compound, space group, case, method, remark, result, experimental value
Pd3RuSc4, P4/mmm, -, r2SCAN meta-GGA, -, density of states within about 0.2 eV of the Fermi level 0.514 states/eV per atom, -
Zn4VTi(110) surface, P4/mmm, 9.6 Å thick, WC, doubtful, net magnetic moment 0.18 μB per atom, -
GdBaO3, R-3c, -, r2SCAN meta-GGA, -, net magnetic moment 1.20 μB per atom, -
Sc4Sb3Se, Cmmm, -, HISS, -, density of states within about 0.4 eV of the Fermi level 0.245 states/eV per atom, -
ordered In0.5Ga1.5NSb, R3m, "neutral Sb antisite on the In site (SbIn), supercell size: 32 atoms, reference: pure elements", r²SCAN+D3(BJ)-ATM+SOC, doubtful: it includes the strain energy of another functional's geometry, formation energy 1.44 eV, -
Fe9Mn7, Pm-3m, "substitutional Cr on the Fe site (CrFe) (next to 8 Fe), sublattice concentration 1/18", r2SCAN meta-GGA, doubtful, density of states within about 0.4 eV of the Fermi level 0.981 states/eV per atom; spin polarisation near the Fermi level 38.48 %; net spin moment of the cell 55.08 μB; largest spin moment on one atom 2.476 μB, -
CaAg2SnGe, Cmcm, -, MS-PBEl, -, density of states within about 0.4 eV of the Fermi level 0.343 states/eV per atom, -
Ti2TaSr3O9, P-3m1, "neutral Sr antisite on the Ti site (SrTi), 45-atom simulation cell", N12, -, density of states within about 0.4 eV of the Fermi level 0.155 states/eV per atom, -
Zr6HfSc, Amm2, "neutral native Sc interstitial (Sc_i), 32-atom simulation cell", r2SCAN meta-GGA, -, density of states within about 0.4 eV of the Fermi level 0.969 states/eV per atom, -
RuTlOCl4, -, "neutral Cl vacancy in a sheet, 28-atom cell", GGA-PBEsol, -, density of states within about 0.4 eV of the Fermi level 0.454 states/eV per atom, -
Sr10Si10O, C2/m, "substitutional Ba on the Sr site (BaSr) (14-fold site), sublattice concentration 1/20", rev-vdW-DF2, -, density of states within about 0.4 eV of the Fermi level 0.317 states/eV per atom, -
Sn3Zn3Ta2ZrMg3, P-1, -, HSE06 hybrid DFT, -, density of states within about 0.4 eV of the Fermi level 0.398 states/eV per atom; energy of mixing from MgZrZnSn and MgTaZnSn in the Pmmm structure 3.287 meV/atom, -
ordered Mg0.25Hg0.5Zn0.25Te(11-20) surface, R3m, 4.5 Å thick, HSE06 hybrid DFT, -, mean distance to the nearest neighbour 2.681 Å; distance between the film's outermost nuclei 2.898 Å; shortest distance between two atoms 2.577 Å, -
MgY3N, -, "(10-10) film, about 8 Å thick ({211} on the underlying cubic axes), with Sc for the outermost Y", SOGGA, -, density of states within about 0.2 eV of the Fermi level 1.019 states/eV per atom, -
Ga4V2Hf, I4/mmm, -, r²SCAN+D3(BJ)-ATM+SOC, -, density of states within about 0.2 eV of the Fermi level 0.331 states/eV per atom, -
Mo2WTa3, -, "(100)-oriented slab, thickness: approx. 9 Å, indexing: ordered cell, substitution: Cr for outermost Mo", HSE06 hybrid DFT, -, work function 4.76 eV, -
BiAgSr2(110) surface, Fm-3m, 5.6 Å thick, HSE06 hybrid DFT, -, electron affinity 2.71 eV, -
Ga2Pt2YSr, C2/m, -, GGA-PBEsol, -, density of states within about 0.4 eV of the Fermi level 0.588 states/eV per atom, -
Cu2GaAlSe4, I-42m, "Zn substituting for Al, 1 in 5", r2SCAN meta-GGA, -, lattice constant a 5.542 Å; lattice constant c 11.30 Å; mean distance from the doped site to its 4 nearest neighbours 2.453 Å; change in volume per atom 0.049 %, -
Ag2HgO4, I41/a, "Cd substituting for Ag, 1 in 8", r²SCAN+D4, doubtful, calculated widest gap near the Fermi level 0.531 eV, -
double perovskite NiMnIn2O6(010) surface, -, 5.3 Å thick, GGA-PBEsol, doubtful: two programs disagree under PBEsol, net magnetic moment 0.50 μB per atom, -
hexagonal SnMn3, P63/mmc, "substitutional In on the Sn site (InSn), sublattice concentration 1/6", r2SCAN meta-GGA, doubtful: the cell may not be fully relaxed, substitution energy 0.62 eV, -
AgCuAl, I4mm, "(100) surface, 7.8 Å film", r²SCAN+D3(BJ), -, work function 4.11 eV, -
ordered Hg0.125Zn0.875S0.5Te0.5, P3m1, "neutral vacancy on the S sublattice (VS) (site 4 of 4), supercell size: 48 atoms, reference: pure elements", PBEsol+D3(BJ), doubtful: it includes the strain energy of another functional's geometry, formation energy 4.05 eV, -
Ga5Ba5Si, P-6m2, "substitutional Ge on the Si site (GeSi), sublattice concentration 1/4", HSE06 hybrid DFT, doubtful, density of states within about 0.4 eV of the Fermi level 0.265 states/eV per atom, -
BaPdO3, P63mc, "(10-10) surface, 4.9 Å film", DFT-LDA, -, calculated smallest direct gap 1.613 eV, -
NiPtCo2(100) surface, I4/mmm, 5.4 Å thick, r2SCAN meta-GGA, -, density of states within about 0.2 eV of the Fermi level 0.921 states/eV per atom; spin polarisation near the Fermi level -67.21 %; largest spin moment on one atom 2.194 μB, -
SnPt3, P63/mmc, -, PET-MAD-S 1.6 (machine-learned potential), -, volume 16.3 Å³ per atom, SnPt3 (Pm-3m): volume = 16.00 Å³/atom (diffraction)
Sn7Si9, Cm, -, DFT-LDA, -, calculated gap between filled and empty levels 0.000 eV, -
Cd4ZnSeTe4, R3m, "(11-20) surface, 6.7 Å film", r2SCAN meta-GGA, -, mean distance to the nearest neighbour 2.685 Å; distance between the film's outermost nuclei 5.083 Å; shortest distance between two atoms 2.585 Å, -
SrMg2PtIn, I4mm, "Hg substituting for In, 1 in 5", HSE06 hybrid DFT, -, substitution energy -0.26 eV, -
AlZrSr2O6, Fm-3m, "substitutional W on the Zr site (WZr), sublattice concentration 1/4", GGA-PBEsol, -, density of states within about 0.4 eV of the Fermi level 0.352 states/eV per atom, -